| Formula | Symmetry | System | Method | Result | measured |
|---|---|---|---|---|---|
| In2Ga2AsSb3 | Pmm2 | - | r²SCAN | length of lattice vector a 4.394 angstrom; b lattice parameter 4.416 angstrom; lattice constant c 12.51 angstrom; volumetric mass density 5.539 g/cm³; nearest-neighbor distance averaged over all atoms 2.656 angstrom; shortest Ga–neighbor distance in the first coordination shell 2.557 angstrom | - |
| LiLa2AuO2Se2 | P-4m2 | +2.4% biaxial strain in the (001) plane | r²SCAN | length of lattice vector a 4.223 angstrom; lattice constant c 8.860 angstrom; volumetric mass density 7.059 g/cm³; nearest-neighbor distance averaged over all atoms 2.538 angstrom; shortest Li–neighbor distance in the first coordination shell 2.667 angstrom; maximum distance from Li to its first-shell neighbors 2.986 angstrom | - |
| Al₃PAs₂ | P6₃mc | -3% [1-100] uniaxial strain | r²SCAN | length of lattice vector a 3.878 angstrom; lattice constant c 19.60 angstrom; volumetric mass density 3.337 g/cm³; nearest-neighbor distance averaged over all atoms 2.393 angstrom; shortest As–neighbor distance in the first coordination shell 2.412 angstrom; maximum distance from As to its first-shell neighbors 2.461 angstrom | - |
| Na2MgSiS4 | I-42m | - | r²SCAN | length of lattice vector a 7.193 angstrom; lattice constant c 6.246 angstrom; volumetric mass density 2.329 g/cm³; nearest-neighbor distance averaged over all atoms 2.395 angstrom; mean interatomic distance between sodium and its 14 nearest neighbouring atoms 3.251 angstrom | - |
| C40 tantalum disilicide | P6₂22 | P = 10 GPa | r²SCAN | length of lattice vector a 4.698 angstrom; lattice constant c 6.476 angstrom; volumetric mass density 9.544 g/cm³; nearest-neighbor distance averaged over all atoms 2.532 angstrom; mean bond length between the Si site and its 10 nearest neighbours 2.644 angstrom | TaSi2 (P6222) at ambient pressure: a = 4.77, c = 6.55 Å; TaSi2 (hexagonal, P6222) at ambient pressure: density = 9.14 g/cm³ (theoretical density) |
| Hf4Au4InGa3 | P-43m | at 3 GPa | HSE | length of lattice vector a 6.241 angstrom; volumetric mass density 12.47 g/cm³; nearest-neighbor distance averaged over all atoms 2.688 angstrom; shortest Ga–neighbor distance in the first coordination shell 2.688 angstrom; maximum distance from Ga to its first-shell neighbors 2.688 angstrom; ΔV/V_0 -2.149 % | - |
| LaHfN₂I | P2₁/m | P = 2 GPa | HSE | length of lattice vector a 7.560 angstrom; b lattice parameter 4.251 angstrom; lattice constant c 7.733 angstrom; volumetric mass density 6.916 g/cm³; nearest-neighbor distance averaged over all atoms 2.287 angstrom; mean bond length between the Hf site and its 4 nearest neighbours 2.095 angstrom | - |
| Al₂In₂N₂PAs | Pmm2 | - | r²SCAN | length of lattice vector a 3.826 angstrom; b lattice parameter 7.097 angstrom; lattice constant c 5.233 angstrom; volumetric mass density 4.880 g/cm³; nearest-neighbor distance averaged over all atoms 2.143 angstrom; shortest Al–neighbor distance in the first coordination shell 1.977 angstrom | - |